PBEsol run on tetragonal Al2 Co1 Ru1 in P4/mmm, (110) surface plane, 6.2 Å thick layer finished: DOS within ~0.2 eV of E_F = 1.117 states/eV per atom
PBE+D3(BJ) run on vulcanite (CuTe) finished: lattice constant a = 3.132 Å, b-axis length = 3.983 Å, lattice constant c = 6.842 Å, density = 7.438 g/cm3, nearest-neighbor distance averaged over all atoms = 2.589 Å, mean interlayer spacing ⟨d⟩ = 6.842 Å [experiment: a = 3.155, b = 4.092, c = 6.956 Å (diffraction, on the paper's own axes), density 7.09 g/cm³ (orthorhombic, 298 K)]
PBEsol run on AlCu in P-6m2, (11-20) surface, 12.4 Å film finished: surface energy σ = 1.3 J/m²
PBE+D3(BJ) run on rhombohedral As1 Au1 Bi1 Br1 in R3m, two-dimensional crystal, 3 layers thick finished: nearest-neighbor distance averaged over all atoms = 2.806 Å, thickness excluding van der Waals radii = 17.43 Å, mean interlayer spacing ⟨d⟩ = 6.699 Å
r2SCAN run on rhombohedral graphite (C) in R-3m, sheet, 4 layers (remark: doubtful: it includes the strain energy of another functional's geometry) finished: cleaving energy = 0.1 J/m²
PBEsol run on PtNiGe2 in Pmn21, (100) surface, 7.2 Å film finished: surface energy σ = 1.5 J/m²
SevenNet-l3i5 (machine-learned potential) run on HfZrTi2O8 in C222, neutral Ti vacancy, 36-atom cell, from the pure elements finished: E_form = 12.0 eV
PBEsol run on NiAs-type CrTe, (112̄0) surface plane, 8.1 Å thick layer finished: net magnetization = 1.8 μB per atom